1. sodium lutetium sulfide (R-3m, rhombohedral): revPBE calculated minimum direct band gap 3.38 eV
2. InI (Cmcm): r²SCAN+D3 calculated minimum direct band gap 1.48 eV
3. YPtSb (F-43m): B3LYP calculated minimum direct band gap 0.69 eV; vs lab value: band gap 0.16 eV (high-temperature resistivity)
4. α-disodium tetraborate (P-1, triclinic): HSEsol calculated minimum direct band gap 6.47 eV
5. Cs2Ba3(P2O7)2 (P2_12_12_1, orthorhombic): HSE06+D3 calculated minimum direct band gap 6.77 eV
6. rock salt neodymium(III) nitride, structure from r2SCAN relaxation: PBE0 (remark: 4f levels left out) calculated minimum direct band gap 1.32 eV
7. indium orthovanadate-III, structure from r2SCAN relaxation: CAM-B3LYP calculated minimum direct band gap 7.85 eV
8. RuIn3 (P4_2/mnm, tetragonal), structure from r2SCAN relaxation: HISS calculated minimum direct band gap 1.14 eV
9. NaInTe2 (I4/mcm): PBE0 calculated minimum direct band gap 2.24 eV
10. Cs2MgSn3Se8 (P2_12_12_1, orthorhombic): AM05 calculated minimum direct band gap 1.44 eV; vs lab value: band gap 1.92 eV (orthorhombic)
11. antimony selenide iodide (Pnma, orthorhombic): B3LYP (remark: it relaxed far from the starting structure) calculated minimum direct band gap 2.59 eV
12. Cs2HgCl4 (Pnma): optB86b-vdW calculated minimum direct band gap 2.80 eV
13. lead chloride phosphate (P6_3/m, hexagonal): BLYP calculated minimum direct band gap 3.60 eV
14. indium tribromide (C2/m, monoclinic): GGA-PBEsol calculated minimum direct band gap 2.74 eV
15. Sr2Si5N8 (Pmn21), on the r2SCAN structure: CAM-B3LYP calculated minimum direct band gap 7.54 eV; vs lab value: optical gap 4.4 eV (approximate, reflection spectrum)
16. NaSi3BO8 (P-1): B3LYP calculated minimum direct band gap 7.39 eV
17. chalcopyrite copper aluminium ditelluride, lattice parameters and atomic positions from r2SCAN+rVV10: DD-r²SCANH with spin-orbit coupling calculated minimum direct band gap 2.23 eV; vs lab value: band gap 2.06 eV
18. rock salt sodium iodide: HSE06 calculated minimum direct band gap 4.62 eV; vs lab value: band gap 5.9 eV
19. Bi2Hg3S2Cl8 (C2/m, monoclinic): r²SCAN-L calculated minimum direct band gap 3.15 eV; vs lab value: band gap 3.26 eV (optical measurement)
20. neodymium ferrite perovskite: r²SCANh (remark: 4f levels left out) calculated minimum direct band gap 3.08 eV; vs lab value: optical gap 2.06 eV (orthorhombic)
21. Li2In2SiS6 (Cc, monoclinic), structure from r2SCAN relaxation: G0W0@r²SCAN, plus r²SCAN's shift by spin-orbit coupling calculated minimum direct band gap 3.89 eV; vs lab value: band gap 3.61 eV (powder)
22. strontium boride (Pm-3m, cubic): B3LYP calculated minimum direct band gap 1.01 eV; vs lab value: band gap 1.0 eV (cubic hexaboride (CaB6 type), 20 K, ARPES)
23. orthorhombic strontium dihydride: HSE06 calculated minimum direct band gap 4.92 eV
24. RTP (RTP): r²SCAN0 calculated minimum direct band gap 5.99 eV; vs lab value: optical gap 3.35 eV (along b, polarized transmission)